{"compound": "cubic tin dioxide", "space_group": "Pa-3, No. 205", "system": "under +1.5% shear between [110] and [001]", "method": "HSE06", "theoretical lowest direct band-gap energy E_dir [eV]": 2.742, "strain energy [meV atom⁻¹]": 0.971, "σ_shear [GPa]": 1.890, "measured": "unstrained SnO2 (P42/mnm): band gap 3.62 eV (300 K)"}
{"compound": "orthorhombic magnesium silicon nitride", "method": "LDA", "theoretical lowest direct band-gap energy E_dir [eV]": 4.608, "measured": "MgSiN2 (Pna21): smallest direct gap 6.35 eV (film, optical transmittance)"}
{"compound": "trigonal ordered In0.25Al0.75P0.75Sb0.25", "space_group": "P3m1, No. 156", "system": "constrained to the InAl3P3As lattice", "method": "r2SCAN50", "theoretical lowest direct band-gap energy E_dir [eV]": 3.260}
{"compound": "AlTe", "space_group": "R-3m", "system": "-1.5% biaxial strain in the (0001) plane", "method": "GW (G₀W₀@PBEsol)", "theoretical lowest direct band-gap energy E_dir [eV]": 2.836}
{"compound": "orthorhombic ordered Ge0.75Si0.25", "space_group": "Pmma, No. 51", "method": "LDA", "theoretical lowest direct band-gap energy E_dir [eV]": 0.575}
{"compound": "rhombohedral Sn2SrN2", "space_group": "R-3m, No. 166", "method": "r2SCAN+D3(BJ)", "theoretical lowest direct band-gap energy E_dir [eV]": 1.242}
{"compound": "rhombohedral CoKSe2", "space_group": "R3m, No. 160", "method": "LDA", "theoretical lowest direct band-gap energy E_dir [eV]": 0.587}
{"compound": "monoclinic CaAg2SiSSe3", "space_group": "Cm, No. 8", "method": "PBEsol", "theoretical lowest direct band-gap energy E_dir [eV]": 1.433}
{"compound": "TlSbTe2", "space_group": "R3m", "method": "r2SCAN+rVV10", "theoretical lowest direct band-gap energy E_dir [eV]": 0.379}
{"compound": "tetragonal MgRb2H4", "space_group": "I4/mmm, No. 139", "method": "evGW@r2SCAN", "theoretical lowest direct band-gap energy E_dir [eV]": 6.797}
{"compound": "baddeleyite-type scandium oxyfluoride", "method": "vdW-DF-cx", "theoretical lowest direct band-gap energy E_dir [eV]": 4.665}
{"compound": "tetragonal ordered Cs0.5Rb0.5CaAs", "space_group": "P4mm, No. 99", "system": "constrained to the CsRbCa2P2 lattice", "method": "HSE06", "theoretical lowest direct band-gap energy E_dir [eV]": 2.498}